Q: What does r2SCAN+rVV10 give for hexagonal Ba₂NH (space group P6₃/mmc)?
A: The theoretical density is 5.33 g/cm³, the energy relative to competing phases is 7 meV per atom and the E_coh is 3.62 eV per atom.

Task: estimate the r²SCAN result for tetragonal InAsO₄ (space group I-4).
Answer: conduction-band effective mass 0.53 m0

Task: estimate the r²SCAN result for hexagonal intermetallic NaPd (space group P6₃/mmc) (remark: the magnetic order is undecided).
Answer: largest local moment 0.22 μ_B, μ0M 0.05 T, abs(P(EF)) 70 % and lowest energy among non-FM spin configurations, referenced to FM 0.1 meV per magnetic atom

Task: estimate the HSE06+D3 result for orthorhombic AgHgGaTe₃ (silver mercury gallium telluride) (space group C222₁).
Answer: computed direct band gap 0.91 eV, theoretical density 6.87 g/cm³ and energy relative to competing phases 5 meV per atom

Task: estimate the r2SCAN+rVV10 result for rhombohedral LiNO₃ (space group R-3c).
Answer: computed direct band gap 4.03 eV

Task: estimate the r²SCAN result for orthorhombic TiCaO₃ (remark: without LO-TO splitting).
Answer: highest phonon wavenumber at q = 0 (without LO–TO splitting) 813 1/cm

Q: What does r2SCAN+rVV10 give for tetragonal Sr₂Y₅As₅ (strontium yttrium arsenide) (space group I4/mmm)?
A: The theoretical density is 4.68 g/cm³, the energy relative to competing phases is 25 meV per atom, the E_coh is 4.91 eV per atom and the total DOS at the Fermi energy is 0.22 per eV per atom.

Task: estimate the r2SCAN+rVV10 result for tetragonal intermetallic La₅ThIn₂ (space group P4/mmm).
Answer: magnetization M 0.0 μB/atom

Task: estimate the PBEsol with the coupling to phonons result for trigonal PdTeSe (space group P3m1).
Answer: Sommerfeld coefficient 4.96 mJ/(mol K²)

Q: What does r2SCAN+rVV10 give for hexagonal ScAl₃C₃ (scandium aluminum carbide) (space group P6₃/mmc)?
A: The m*_DOS,e is 1.11 m0, the lightest principal electron mass is 0.31 m0, the maximum directional electron effective mass is 0.80 m0, the energy separation to the next conduction band at the CBM is 0.29 eV, the density of states effective mass of holes mdh is 0.55 m0 and the hole effective mass in the lightest direction is 0.15 m0.

Q: What does PBEsol give for orthorhombic intermetallic Na₃Au (space group Cmme) (wavelength: 633, thickness: 10)?
A: The lowest of the three principal plasma energies is 4.31 eV and the spectral width of the hyperbolic region is 0.00 eV.

Task: estimate the r²SCAN result for orthorhombic MoMnB₂ (molybdenum manganese boride) (space group Amm2).
Answer: formation energy -0.5 eV per atom

Q: What does r2SCAN+rVV10 give for trigonal Zr₂NBr₂ (space group P-3m1)?
A: The theoretical density is 6.04 g/cm³, the E_coh is 5.64 eV per atom and the total DOS at the Fermi energy is 0.27 per eV per atom.

Q: What does r²SCAN give for triclinic HgGaF₄ (mercury gallium fluoride) (space group P-1)?
A: The computed energy band gap is 2.9 eV.

As measured, NaNbO3 (Pbcm) has a smallest direct gap of 4.45 eV (295 K, spectroscopic ellipsometry).
Q: What does r²SCAN give for rhombohedral NaNbO₃ (sodium niobium oxide) (space group R3c)?
A: The computed direct band gap is 3.32 eV.

Q: What does PBEsol give for tetragonal TaHfCN (space group P4/mmm)?
A: The ρ(300 K) is 15 μΩ·cm.